Simulation summary

DFT-HSE06 predicts that In substituting for Sn (site 1 of 2) in Sn3SiO8 (Immm) (1 in 9) has a calculated widest gap in the density of states around E$_{F}$ of 3.229 eV and a calculated energy of the lowest unoccupied state relative to the highest occupied state of 0.000 eV.

DFT-HSE06 gives a S substitutional on O (S$_{O}$) (5-fold site) in Mg$_{6}$O$_{8}$Zr (Fm$\bar{3}$m) (1 of 32 replaced) a calculated widest gap in the density of states around E$_{F}$ of 5.013 eV and a calculated energy of the lowest unoccupied state relative to the highest occupied state of 5.013 eV.

DFT-HSE06 predicts that an Au substitutional on Mg (Au$_{Mg}$) in MgCN$_{2}$ (magnesium cyanamide) (P6$_{3}$/mmc) (1 of 18 replaced) has a calculated widest gap in the density of states around E$_{F}$ of 2.064 eV, a calculated energy of the lowest unoccupied state relative to the highest occupied state of 1.476 eV, a total spin magnetic moment of the cell of 1 μB and a maximum site-projected spin moment of 0.464 μB.

HSE12 predicts that a Ru substitutional on In (Ru$_{In}$) in wolframite-type indium niobate (1 of 4 replaced) has a calculated widest gap in the density of states around E$_{F}$ of 2.881 eV, a calculated energy of the lowest unoccupied state relative to the highest occupied state of 2.881 eV, a total spin magnetic moment of the cell of 1 μB and a maximum site-projected spin moment of 0.741 μB.

DFT-HSE06 gives a Ba substitutional on Sr (Ba$_{Sr}$) in orthorhombic strontium hafnate (Pnma) (1 of 8 replaced) a calculated widest gap in the density of states around E$_{F}$ of 5.735 eV and a calculated energy of the lowest unoccupied state relative to the highest occupied state of 5.735 eV. Measurements on SrHfO3 (Pnma) find a band gap of 6.1 eV (film, spectroscopic ellipsometry).

DD-PBE0 gives W substituting for Mo in Hg2Mo2O7 (P2/c) (1 in 8) a calculated widest gap in the density of states around E$_{F}$ of 3.424 eV and a calculated energy of the lowest unoccupied state relative to the highest occupied state of 3.424 eV.

AM05+U gives Bi$_{2}$O$_{2}$Se (bismuth oxyselenide) (I4/mmm) a calculated widest gap in the density of states around E$_{F}$ of 0.474 eV and a calculated energy of the lowest unoccupied state relative to the highest occupied state of 0.474 eV.

DFT-HSE06 gives Sn3GeO5 (P21) a calculated widest gap in the density of states around E$_{F}$ of 2.394 eV and a calculated energy of the lowest unoccupied state relative to the highest occupied state of 2.394 eV.

DFT-HSE06 gives a Na substitutional on Cd (Na$_{Cd}$) in CdCu$_{2}$S$_{4}$Si (Pmn2$_{1}$) (1 of 4 replaced) a calculated widest gap in the density of states around E$_{F}$ of 2.503 eV and a calculated energy of the lowest unoccupied state relative to the highest occupied state of 0.000 eV. As measured, undoped CdCu2S4Si (Pmn21) has an optical gap of 2.52 eV (at an unstated temperature, by diffuse reflectance spectroscopy).

HSE12 predicts that a nanosheet of Ag$_{2}$Cl$_{6}$Hf has a calculated widest gap in the density of states around E$_{F}$ of 4.563 eV and a calculated energy of the lowest unoccupied state relative to the highest occupied state of 4.563 eV.

HISS gives AlGeO$_{5}$Y (Pbam) a calculated widest gap in the density of states around E$_{F}$ of 7.148 eV and a calculated energy of the lowest unoccupied state relative to the highest occupied state of 7.148 eV.

DFT-PBEsol predicts that an Al substitutional on Li (Al$_{Li}$) in LiNbO$_{2}$ (lithium niobite) (P6$_{3}$/mmc) (1 of 8 replaced) has a calculated widest gap in the density of states around E$_{F}$ of 1.262 eV and a calculated energy of the lowest unoccupied state relative to the highest occupied state of 0.000 eV.

r²SCAN+rVV10 gives Bi$_{2}$CaO$_{4}$ (C2/m) a calculated widest gap in the density of states around E$_{F}$ of 2.126 eV and a calculated energy of the lowest unoccupied state relative to the highest occupied state of 2.126 eV.

DD-RSH-CAM gives a neutral vacant chlorine site in cesium tetrachloroplatinate (Cs₂PtCl₄) (P4/mmm) (28-atom host supercell) a calculated widest gap in the density of states around E$_{F}$ of 4.989 eV, a calculated energy of the lowest unoccupied state relative to the highest occupied state of 4.989 eV, a total spin magnetic moment of the cell of 1 μB and a maximum site-projected spin moment of 0.635 μB.

DFT-PBEsol gives a neutral vacant O site (Va$_{O}$) (site 1 of 5) in HfLuO$_{5}$Sc (Cmc2$_{1}$) (periodic cell with 32 atoms) a calculated widest gap in the density of states around E$_{F}$ of 2.895 eV and a calculated energy of the lowest unoccupied state relative to the highest occupied state of 1.195 eV.

r²SCANh predicts that Al$_{2}$O$_{7}$Si$_{2}$ (P2$_{1}$/c) has a calculated widest gap in the density of states around E$_{F}$ of 6.892 eV and a calculated energy of the lowest unoccupied state relative to the highest occupied state of 6.892 eV.